Simulation summary

When IrPdSi (F$\bar{4}$3m, no. 216) is calculated with PBEsol, the bulk resistivity at room temperature is 3.5 μΩ·cm.

When Ni2CuIn (P4/mmm) is calculated with PBEsol, the bulk resistivity at room temperature is 7.5 μΩ·cm.

When NbRu$_{2}$Pt (P4/mmm, no. 123) is calculated with r2SCAN, the bulk resistivity at room temperature is 11.6 μΩ·cm.

We ran r2SCAN on MgLaCu$_{2}$Ge$_{2}$ (P$\bar{3}$m1, no. 164) and found that its bulk resistivity at room temperature is 22.8 μΩ·cm.

When Sr$_{2}$CaAl (P4/mmm, no. 123) is calculated with PBEsol, the bulk resistivity at room temperature is 32.5 μΩ·cm.

When AlB2-type titanium diboride (P6/mmm, no. 191) is calculated with PBEsol (remark: doubtful: two programs disagree under PBEsol), the bulk resistivity at room temperature is 6.4 μΩ·cm. Measurements on it find a resistivity of 6.6 μΩ cm (single crystal, 298 K).

When Pd$_{5}$In (R32, no. 155) (on the lattice of Ag5In) is calculated with PBEsol, the bulk resistivity at room temperature is 14.7 μΩ·cm.

We ran r2SCAN on ZrWNb$_{2}$N$_{4}$ (P3m1, no. 156) and found that its bulk resistivity at room temperature is 116.8 μΩ·cm.

We ran PBEsol on NbSn (P2$_{1}$3, no. 198) and found that its bulk resistivity at room temperature is 36.1 μΩ·cm.

We ran PBEsol on Hf$_{6}$N$_{2}$O (P$\bar{3}$1m, no. 162) and found that its bulk resistivity at room temperature is 51.1 μΩ·cm.

When Ta$_{3}$VC$_{2}$Si$_{2}$ (Pm, no. 6) is calculated with PBEsol, the bulk resistivity at room temperature is 29.5 μΩ·cm.

When MgZr$_{3}$N$_{4}$ (I4/mmm, no. 139) is calculated with PBEsol, the bulk resistivity at room temperature is 17.7 μΩ·cm.

We ran r2SCAN on Hf$_{2}$PdN (R3m, no. 160) and found that its bulk resistivity at room temperature is 64.6 μΩ·cm.

We ran r2SCAN on Ru$_{2}$Ga$_{2}$Ge (P$\bar{3}$m1, no. 164) and found that its bulk resistivity at room temperature is 25.9 μΩ·cm.

We ran r2SCAN on HfPtCuIn (F-43m) and found that its bulk resistivity at room temperature is 47.1 μΩ·cm.

We ran r2SCAN on ScZrRuZn (F$\bar{4}$3m, no. 216) and found that its bulk resistivity at room temperature is 40.7 μΩ·cm.

When BaIrRhP$_{2}$ (I$\bar{4}$m2, no. 119) is calculated with r2SCAN, the bulk resistivity at room temperature is 35.4 μΩ·cm.

When NbCu$_{2}$ (P6/mmm, no. 191) is calculated with PBEsol, the bulk resistivity at room temperature is 9.1 μΩ·cm.

We ran PBEsol on HfPd$_{2}$ (Immm, no. 71) (on the lattice of TaPd2) and found that its bulk resistivity at room temperature is 13.6 μΩ·cm.

When Y$_{2}$NS (P6$_{3}$/mmc, no. 194) (on the lattice of Sc2NS) is calculated with PBEsol, the bulk resistivity at room temperature is 14.1 μΩ·cm.

When CdCo$_{3}$Al$_{2}$ (P4/mmm, no. 123) is calculated with PBEsol, the bulk resistivity at room temperature is 8.6 μΩ·cm.

When HfZrTiN$_{3}$ (P3m1, no. 156) is calculated with PBEsol, the bulk resistivity at room temperature is 17.1 μΩ·cm.

When SrBa2Zn2Ga2 (R-3m) is calculated with PBEsol, the bulk resistivity at room temperature is 99.6 μΩ·cm.

We ran r2SCAN on Sc$_{2}$AsTe (R3m, no. 160) and found that its bulk resistivity at room temperature is 41.4 μΩ·cm.

We ran r2SCAN on SrRu$_{2}$As$_{2}$ (I4/mmm, no. 139) and found that its bulk resistivity at room temperature is 35.3 μΩ·cm.

When Ti2N (P-3m1) (on the lattice of Hf2N) is calculated with r2SCAN (remark: doubtful: a control may not isolate what it is meant to, or may not be quite as described), the bulk resistivity at room temperature is 80.5 μΩ·cm.

We ran PBEsol on B32 lithium aluminide (remark: doubtful: two programs disagree under PBEsol) and found that its bulk resistivity at room temperature is 34.3 μΩ·cm. In experiments on it, the resistivity is 27 μΩ cm (295 K).

We ran PBEsol on LuScGe$_{2}$ (Amm2, no. 38) and found that its bulk resistivity at room temperature is 21.3 μΩ·cm.

When La$_{2}$AuO$_{2}$ (I4/mmm, no. 139) (on the lattice of Y2AuO2) is calculated with r2SCAN, the bulk resistivity at room temperature is 14.7 μΩ·cm.

We ran PBEsol on ZrTa$_{2}$Nb$_{3}$ (P4/mmm, no. 123) and found that its bulk resistivity at room temperature is 39.9 μΩ·cm.

When W$_{2}$CuPt (P4/mmm, no. 123) is calculated with PBEsol, the bulk resistivity at room temperature is 20.3 μΩ·cm.

When Mo$_{5}$As$_{2}$P$_{3}$ (P$\bar{6}$m2, no. 187) (on the lattice of Ta5As2P3) is calculated with r2SCAN, the bulk resistivity at room temperature is 19.7 μΩ·cm.